1. Ni8GeSi3 (Imm2), at 4 GPa: GFN1-xTB (tight binding) volume 12.0 Å³/atom
2. Ti$_{2}$HfCN$_{2}$ (P3m1, trigonal): DFT-PBE volume 10.6 Å³/atom
3. NaCl-type SmO: LAK volume 16.7 Å³/atom [expt.: volume = 15.52 Å³/atom (diffraction)]
4. GeSb2S4 (I-4m2), at 4 GPa: WC volume 21.7 Å³/atom
5. CoAl (P$\bar{6}$m2, hexagonal): SevenNet-l3i5 (machine-learned potential) volume 12.6 Å³/atom
6. HgGeN$_{2}$ (P3m1, trigonal): DFT-PBEsol volume 13.7 Å³/atom
7. ordered Sn$_{0.25}$Ge$_{0.375}$Si$_{0.375}$ (Cm, monoclinic), +1% uniaxial strain parallel to [100]: GFN1-xTB (tight binding) volume 25.2 Å³/atom
8. PtFe (R$\bar{3}$m, rhombohedral), -3% (0001) biaxial strain: DFT-PBEsol (remark: not the ground state) volume 12.8 Å³/atom [expt.: unstrained PtFe (P4/mmm): volume = 13.70 Å³/atom (diffraction)]
9. TiTaMo$_{4}$ (P2/m, monoclinic), +1.5% (001) biaxial strain: DFT (LDA) volume 15.6 Å³/atom
10. Sn2PbSi (Pmm2), -1.5% biaxial strain in the (001) plane: LAK volume 34.2 Å³/atom
11. Ga$_{3}$Al$_{3}$As$_{5}$Sb (P3m1, trigonal), +2% (0001) biaxial strain: DFT-PBEsol volume 24.4 Å³/atom
12. zinc-blende SiGe (F-43m): DFT-PBE volume 22.4 Å³/atom
13. MgAgCu (Imma): EAM (force field) volume 17.5 Å³/atom
14. IrCoGeSi (P2$_{1}$, monoclinic), +3% (001) biaxial strain: DFT-PBE volume 13.4 Å³/atom
15. ordered SnS$_{1.5}$Se$_{0.5}$ (P3m1, trigonal): DFT (LDA) volume 22.2 Å³/atom
16. zinc-blende HgS: DFT-r2SCAN volume 26.2 Å³/atom [expt.: volume = 25.05 Å³/atom (diffraction)]
17. AlMoGeN (P$\bar{6}$m2, hexagonal), under 1.5 GPa pressure: DFT (LDA) volume 13.2 Å³/atom
18. Li$_{4}$TeO$_{5}$ (P$\bar{1}$, triclinic), -4.5% (010) biaxial strain: MACE-MPA-0 (machine-learned potential) volume 9.1 Å³/atom [expt.: unstrained Li4TeO5 (P-1): volume = 9.12 Å³/atom (diffraction)]
19. Fe$_{7}$PdB$_{4}$ (Amm2, orthorhombic), under 2.5 GPa pressure: DFT-PBE volume 9.4 Å³/atom
20. ordered In$_{0.5}$Ga$_{1.5}$O$_{3}$ (Cm, monoclinic), +1.6% uniaxial strain parallel to [001]: GFN1-xTB (tight binding) volume 11.9 Å³/atom
21. SnO$_{2}$ (P6$_{4}$22, hexagonal): rev-vdW-DF2 volume 23.0 Å³/atom [expt.: SnO2 (P42/mnm): volume = 11.91 Å³/atom (diffraction)]
22. ordered InP$_{0.6}$As$_{0.4}$ (R3m, rhombohedral), +0.5% uniaxial strain parallel to [0001]: DFT-PBEsol volume 26.6 Å³/atom
23. orthorhombic perovskite LaMnO$_{3}$: SevenNet-l3i5 (machine-learned potential) volume 12.8 Å³/atom [expt.: volume = 12.14 Å³/atom (diffraction)]
24. ordered AlTe$_{0.25}$Se$_{0.5}$S$_{0.25}$ (P3m1, trigonal): r2SCAN+rVV10 volume 25.6 Å³/atom